DFT results

formula  symmetry  case  method  remark  volume [Å³/atom]  experiment
C4 Pb1 Si3  #156  -0.75% uniaxial strain along [11-20]  PBE  -  12  -
hafnium titanium nitride HfTiN  #65  -3% uniaxial strain along [010]  PBEsol  -  13  -
ordered PbTe0.75Se0.25  #221  -  GFN1-xTB (tight binding)  -  29  -
wurtzite SiC  -  started as wurtzite  SCAN  -  10  volume 10.34 Å³/atom (diffraction)
15R-ZnS  #160  -  PBE  -  20  volume 19.85 Å³/atom (15-layer polytype, diffraction)
rhombohedral InSe  -  -  optB88-vdW  -  31  -
Pb3ZrHf2O9  Cmmm  -  r2SCAN  -  14  -
yttrium manganese oxide YMn2O4  #15  -1% biaxial strain in the (001) plane  SevenNet-0 (machine-learned potential)  not the ground state  13  -